Q: What does PET-MAD-S 1.6+D3(BJ) (machine-learned potential) give for BeHg3Zn2Te6 in #8?
A: The average volume per atom is 30 A^3/atom.

Task: estimate the PET-OMat-S (machine-learned potential) result for TiW2 in #139.
Answer: average volume per atom 16 A^3/atom

Task: estimate the PBE+D3(BJ) result for rocksalt potassium fluoride (+1.2% biaxial strain parallel to (111)).
Answer: average volume per atom 19 A^3/atom
As measured, unstrained KF (Fm-3m) has a volume of 19.11 Å³/atom (diffraction).

Task: estimate the rSCAN result for Sn in Pm-3m.
Answer: average volume per atom 29 A^3/atom
In the lab, Sn (I41/amd) shows a volume of 27.06 Å³/atom (298 K, diffraction).

Q: What does DFT-PBEsol give for ordered TiSi0.5Ge0.5O4 in #44?
A: The average volume per atom is 9 A^3/atom.

Task: estimate the DFT-PBE result for Zn6AlBi in R-3m.
Answer: average volume per atom 19 A^3/atom

Q: What does r2SCAN+D3(BJ) give for AlB3N4 in #187 (at 2 GPa)?
A: The average volume per atom is 10 A^3/atom.

Task: estimate the DFT-PBEsol result for ScTiGa2 in #25.
Answer: average volume per atom 18 A^3/atom

Q: What does PET-MAD-S 1.6 (machine-learned potential) give for TaNb2AsO10 in #6 (at 16 GPa)?
A: The average volume per atom is 12 A^3/atom.

Task: estimate the DFT (r2SCAN) result for TaNbCo6 in P-6m2 (+2.4% uniaxial strain along [0001]).
Answer: average volume per atom 12 A^3/atom

Q: What does DFT-PBE give for Ca2FeTaO6 in #123?
A: The average volume per atom is 12 A^3/atom.

Q: What does DFT-PBEsol give for MoGeSi in #107 (+2.4% biaxial strain parallel to (001))?
A: The average volume per atom is 15 A^3/atom.